At the DFT-r2SCAN level, the point defect Zn_In in cubic Fr2ScInBr6 (No. 225) (1 in 4) shows a total spin magnetic moment of the cell of 1.001 Bohr magnetons and a highest spin moment of any atom of 0.388 Bohr magnetons.
According to DFT-r2SCAN, the point defect Zn_Pd (site 4 of 5) in tetragonal Sc3Pd12In (No. 123) (4.17% Zn) has a lattice parameter a of 3.959 angstrom, a c-axis length of 16.07 angstrom, a mean dopant-site bond length (CN = 12) of 2.812 angstrom and a ΔV_atom/V_atom of -0.176 %.
At the DFT-PBEsol level, monoclinic Mg4In3Ga2 (No. 12) shows a near-Fermi-level density of states (DOS, window half-width ≈ 0.4 eV) of 0.372 states/eV per atom.
At the WC level, Au substituting for Zn in CaZnIn5 (P4/mmm) (1 in 4) shows a near-Fermi-level density of states (DOS, window half-width ≈ 0.4 eV) of 0.433 states/eV per atom.
At the SOGGA11 level, V4W3Mn (P4/mmm) shows a near-Fermi-level density of states (DOS, window half-width ≈ 0.4 eV) of 0.705 states/eV per atom.
At the DFT-HSE06 level, Mn substituting for Rh in La2IrRhP2O2 (P-4m2) (1 in 4) (remark: doubtful) shows a substitution energy E_sub of 1.20 eV.
According to DFT-r2SCAN, the point defect V_Cd^{×} (site 7 of 7) in rhombohedral Cd7S3SeTe3 (No. 160) (42-atom cell, from the pure elements) has an E_form of 3.85 eV.
At the HSEsol level, a (100)-oriented film of CaPd4In2 (about 12 Å thick (on the ordered crystal's own axes)) shows a work function of 3.55 eV.
According to DFT-PBEsol, the point defect C_i^{×} in tetragonal Ti5TaIn4 (No. 123) (40-atom cell, from the pure elements) has an E_form of -2.19 eV.
At the TM level, the (11-20) surface plane of trigonal RaCd2As2 (No. 164) (4.5 Å film) shows an ionization potential (IP) of 3.85 eV.
At the DFT-HSE06 level, the (11-20) surface plane of rhombohedral NaLuO2 (No. 166) (9.9 Å film) shows a mean NN distance of 2.197 angstrom, a slab thickness between the outermost nuclei of 8.080 angstrom and a closest atom–atom distance of 2.095 angstrom.
According to r²SCAN+rVV10, the point defect N_C^{×} (site 1 of 2) in triclinic K3ReC4N4O2 (No. 2) (28-atom cell, from the pure elements) has an E_form of 0.44 eV.
At the vdW-DF-cx level, the point defect Cs_Au^{×} in orthorhombic CsAuTe (No. 51) (24-atom cell) shows a calculated largest gap near E_F of 1.608 eV and a calculated ε(lowest unoccupied) − ε(highest occupied) of 1.608 eV.
According to PET-OMAD-S (machine-learned potential), monoclinic Cs2Cu2Cd2Se3S (No. 8) has an average volume per atom of 27.8 Å^3/atom.
According to DFT-r2SCAN, the (100) surface of MgSnFeF6 (C2) (5.3 Å film) has a conduction band minimum below the vacuum level of 2.92 eV.
At the mBEEF level, a neutral Nb vacancy (site 2 of 4) in Nb7Mo (P4/mmm) (32-atom cell, Nb-rich) (remark: doubtful: it includes the strain energy of another functional's geometry) shows an E_form of 3.05 eV.
According to DFT-PBEsol, the (11-20) surface of BaRhBiO6 (P312) (10.8 Å film) has an ionization potential (IP) of 5.96 eV.
At the EAM (force field) level, L12 FePt3 (No. 221) shows an average volume per atom of 13.9 Å^3/atom. When it is measured, the volume is 14.42 Å³/atom (diffraction).
At the DFT-r2SCAN level, monoclinic Zn2Si2PAs3 (No. 5) shows a calculated largest gap near E_F of 1.428 eV and a calculated ε(lowest unoccupied) − ε(highest occupied) of 1.428 eV.
At the SevenNet-0 (machine-learned potential) level, rhombohedral Pb4SO7 (No. 146) shows a formation energy of -0.66 eV/atom. In the lab, Pb4SO7 (phase not stated) shows a formation enthalpy of -1.405 eV/atom (298 K).
According to r²SCAN+D3(BJ), an atomically thin sheet of monoclinic SbSe (No. 12) (1 layer) has a formation energy of -0.06 eV/atom.
At the DFT-PBEsol level, the (100) surface plane of tetragonal HfPd2Cu (No. 139) (3.9 Å film) shows a surface energy of 2.18 J/m^2.
At the DFT-r2SCAN level, Sn substituting for V in V2MoIr (Fm-3m) (1 in 16) shows a substitution energy E_sub of 0.93 eV.
At the DFT-PBEsol level, tetragonal ZrTa2Si2 (No. 127) (remark: without LO-TO splitting) shows a highest Γ-point phonon frequency of 459 cm^-1.
According to PET-OMat-S (machine-learned potential), orthorhombic TiNbNi (No. 46) has a VRH shear modulus G of 28.48 GPa, a polycrystalline Young's modulus (Hill) of 80.54 GPa, a Voigt-Reuss-Hill Poisson ratio ν_VRH of 0.414, a longitudinal sound velocity v_l (polycrystalline) of 5.172 km/s, an aggregate shear-wave velocity V_S of 1.982 km/s and a θ_D^el of 270.0 K.
According to DFT-r2SCAN, the (110) surface plane of tetragonal Pt4Pd5Zn4 (No. 87) (13.7 Å film) has a mean NN distance of 2.592 angstrom, a slab thickness between the outermost nuclei of 12.78 angstrom and a closest atom–atom distance of 2.491 angstrom.
According to DFT-PBEsol, the (110) surface plane of tetragonal Ti3Fe2Pd (No. 123) (4.1 Å film) has a surface energy of 2.25 J/m^2.
At the DFT-r2SCAN level, the point defect In_Zn (3-fold site) in rhombohedral MgZn2WO6 (No. 146) (1 in 8) shows a substitution energy E_sub of 1.05 eV.
At the DFT-HSE06 level, the point defect Al_Zn (site 2 of 3) in tetragonal Zn5SeTe4 (No. 119) (1 in 15) shows a calculated largest gap near E_F of 1.923 eV and a calculated ε(lowest unoccupied) − ε(highest occupied) of 0.000 eV.
At the DFT-r2SCAN level, the point defect Al_Pt in orthorhombic PtNi3 (No. 65) (1 in 8) shows a lattice parameter a of 5.122 angstrom, a unit cell dimension b of 10.26 angstrom, a c-axis length of 3.592 angstrom, a mean dopant-site bond length (CN = 12) of 2.545 angstrom and a ΔV_atom/V_atom of -0.710 %.
According to DFT-r2SCAN, the (110) surface plane of tetragonal TiAu3Zn2 (No. 123) (8.6 Å film) has a work function of 4.54 eV.
According to DFT-PBEsol, Ag2Cu7 (P-31m) has a near-Fermi-level density of states (DOS, window half-width ≈ 0.4 eV) of 0.297 states/eV per atom.